We ran LAK on Ca4O6Pd (space group R-3c) ((0001) plane strained biaxially by -3.6%, remaining dimensions unchanged) and found that its electron effective mass m* is 1.71 m_0.

We ran PBE+rVV10L on trigonal Te (space group P3121) (+1.5% uniaxial strain along [11-20]) and found that its E(ε) − E(0) is 0.534 meV/atom and its uniaxial stress (+ tensile, − compressive) is 0.351 GPa.

When NaYF4 (space group R-3m) is calculated with HSE06@PBE, the calculated energy band gap is 8.83 eV.

When chalcopyrite silver selenogallate is calculated with DFT (PBEsol), the calculated energy band gap is 0.20 eV. When AgGaSe2 (I-42d) is measured, the band gap is 1.7 eV (optical absorption edge).